DFT results

We ran MS2 on the C(i)^{0} defect in Ti5Ge3 (titanium germanide) (#193) (32-atom cell, Ti-rich) (remark: doubtful: it includes the strain energy of another functional's geometry) and found that its defect formation energy is -2.03 eV.

We ran GGA-PBEsol on a (10-10)-oriented Sn3SSe2 surface (#164) (3.6 Å film) and found that its work function is 4.36 eV.

We ran r²SCAN on Sn3PtSe2S6 (#166) (remark: doubtful: it includes the strain energy of another functional's geometry) and found that its E_f is -0.48 eV per atom.

When rhombohedral Sb2Se3 is calculated with optB88-vdW (remark: doubtful: it includes the strain energy of another functional's geometry), the E_f is -0.26 eV per atom. As measured, Sb2Se3 (phase not stated) has a formation enthalpy of -133 kJ/mol (298.15 K, derived from enthalpy of mixing at 935 K, liquid mixing calorimetry).

We ran optB88-vdW on ordered Hf0.5Zr0.5PtSe4 (#12) (remark: doubtful: the cell and its end members may not have kept one structure) and found that its ΔE_mix vs. P2/m HfPtSe4 and P2/m ZrPtSe4 is -0.107 meV atom⁻¹.

We ran r²SCAN on alpha-CsCl (Pm-3m) and found that its a is 4.139 Å, its density is 3.942 g/cm^3, its mean nearest-neighbour (NN) spacing is 3.585 Å and its smallest interatomic separation is 3.585 Å. Experiment gives it a = 4.12 Å and a density of 3.988 g/cm³ (CsCl type).

We ran PBE+D3(BJ) on HfNbSe4 (hafnium niobium selenide) (#10) and found that its E_f is -1.05 eV per atom.

When the Bi(Ge) defect in ordered Si0.5Ge0.25Sn0.25 (#160) (1 in 7) is calculated with PET-OMAD-S (machine-learned potential), the substitutional energy is 1.02 eV.

When Mg3ZnS4 (Pm-3m) is calculated with SevenNet-l3i5 (machine-learned potential), the VRH shear modulus G is 40.10 GPa, the E_VRH is 102.2 GPa, the stiffness matrix element C11 is 119.6 GPa, the stiffness matrix element C12 is 53.26 GPa and the stiffness matrix element C44 is 45.50 GPa.

We ran PBE+D3 on the C(N) defect (next to 2 Ge and 2 Si) in ordered Ge1.5Si1.5N4 (#166) (12.5% C) and found that its net μ_spin per cell is 0.965 μB and its max. atomic spin moment ms is 0.527 μB.

We ran GGA-PBE on ordered Hf0.5Ti0.5SnO4 (#44) and found that its electron band mass is 0.66 m₀.

When a (11-20) thin film of LiGaTe2 (lithium gallium telluride) (about 11 Å thick (on the ordered crystal's own axes)) is calculated with GGA-PBE, the E_vac − E_CBM is 4.53 eV.

We ran GGA-PBEsol on MgZnCd2O4 (Pm) and found that its vL (polycrystal) is 5.215 km s⁻¹, its S-wave velocity of the polycrystalline material is 2.191 km s⁻¹ and its Debye temperature ΘD from the average sound velocity is 306.7 K.

We ran r²SCAN on β-Lu2Si2O7 and found that its calculated smallest direct gap is 5.442 eV. Experimentally, Lu2Si2O7 (C2/m) has an optical gap of 7.15 eV (10 K, exciton peak in synchrotron VUV luminescence excitation).

When zincblende HgSe is calculated with PET-OMAD-S (machine-learned potential), the mean atomic volume is 28.8 Å³/atom. In the lab, it shows a volume of 27.98 Å³/atom (diffraction).

When ordered RbAuI0.5Br2.5 (#1) is calculated with MS2 (remark: doubtful: it includes the strain energy of another functional's geometry), the E_f is -0.92 eV per atom.

We ran PBE+D3(BJ) on a (11-20)-oriented ordered Ga0.5Al0.5P surface (#156) (9.6 Å film) and found that its E_vac − E_CBM is 3.91 eV.

We ran optB88-vdW on the P(N) defect in delta-TiN (1 in 16) and found that its DOS near EF (about ±0.4 eV) is 0.436 states/eV per atom.

When a (101)-oriented φ-AgIn2 surface (#140) (6.7 Å film) is calculated with WC (remark: doubtful: it includes the strain energy of another functional's geometry), the surface formation energy is 0.70 J/m².

We ran GGA-PBEsol on the S(Co)^{0} defect in NiCo2S4 (nickel cobalt sulfide) (#141) (28-atom cell) and found that its mean outward relaxation of the nearest neighbours around the defect is 0.080 Å and its maximum host-atom displacement is 0.085 Å.

When a neutral S-on-Cu antisite in SrCu2S2 (I4/mmm) (45-atom cell) is calculated with GGA-PBEsol, the mean outward relaxation of the nearest neighbours around the defect is 0.086 Å and the maximum host-atom displacement is 0.513 Å.

We ran GGA-PBE on the (010) surface of VCoSi (vanadium cobalt silicide) (#62) (7.1 Å film) and found that its work function is 4.69 eV.

When the V(Ge)^{0} defect in ordered Sn0.125Si0.375Ge0.5 (#215) (32-atom cell, from the pure elements) is calculated with PET-OMAD-S (machine-learned potential), the defect formation energy is 1.78 eV.

When a sheet of WMoO6 (Pmc21) (2 layers) is calculated with optB86b-vdW (remark: doubtful), the E_vac − E_CBM is 7.07 eV.